Simulation summary

InGa5Al2As8 (space group #5) was studied in r²SCAN+rVV10, where its cell volume per atom equals 23.2 Å3/atom. Within r2SCAN, Ca2Au2Al (space group C2/c) is found to have a cell volume per atom of 23.3 Å3/atom. Within PBEsol, In3Se4 (space group Fd-3m) is found to have a cell volume per atom of 27.3 Å3/atom. beta-Ga2O3 was studied in PBEsol, where its cell volume per atom equals 10.6 Å3/atom. As measured, it has a volume of 10.44 Å³/atom (273 K, diffraction). Within SOGGA, Ti2Co2Cu (space group #127) is found to have a cell volume per atom of 12.6 Å3/atom. Within PBEsol, BeZn4Se3Te2 (space group #44) is found to have a cell volume per atom of 23.3 Å3/atom. SrMgZn2Si2 (space group #12) was studied in HSE06, where its cell volume per atom equals 20.4 Å3/atom. Ag4Cu3 (space group #107) was studied in r2SCAN, where its cell volume per atom equals 14.8 Å3/atom. Within r²SCAN+D3(BJ)-ATM, Ga3Al2PAs4 (space group Cm) is found to have a cell volume per atom of 22.0 Å3/atom. ZrTi2N4 (space group Cmcm) was studied in PBEsol, where its cell volume per atom equals 10.2 Å3/atom. Ga2AlP2Sb (space group Imm2) was studied in HSE06, where its cell volume per atom equals 23.0 Å3/atom. Within r2SCAN, V3W3Cr2 (space group Immm) is found to have a cell volume per atom of 13.8 Å3/atom. ZrCo2P2 (space group #69) was studied in SevenNet-0 (machine-learned potential), where its cell volume per atom equals 13.1 Å3/atom. Within PBEsol, LaRh2O6 (space group #162) is found to have a cell volume per atom of 13.2 Å3/atom. ZrW2MoSe3S5 (space group Pm) was studied in rev-vdW-DF2, where its cell volume per atom equals 19.9 Å3/atom. Within HSE12s, CaMgAg2Au3 (space group #5) is found to have a cell volume per atom of 20.0 Å3/atom. Mg4Bi2N (space group I4/mmm) was studied in PBEsol, where its cell volume per atom equals 20.2 Å3/atom. Within PET-OMat-S (machine-learned potential), Nb2V3Ru3 (space group #65) is found to have a cell volume per atom of 14.8 Å3/atom. Within PBEsol, BaMgAu (space group P-62m) is found to have a cell volume per atom of 28.3 Å3/atom. Within HSE06, NaAg2Bi3ZrS8 (space group #12) is found to have a cell volume per atom of 23.8 Å3/atom. Within MACE-MPA-0 (machine-learned potential), TiMnRhCo (space group #216) is found to have a cell volume per atom of 13.8 Å3/atom. La2Ir3Ni (space group #166) was studied in N12, where its cell volume per atom equals 18.0 Å3/atom. NbW8 (space group #139) was studied in PBEsol, where its cell volume per atom equals 15.9 Å3/atom. Pt8Bi (space group C2/m) was studied in GFN1-xTB (tight binding), where its cell volume per atom equals 17.9 Å3/atom.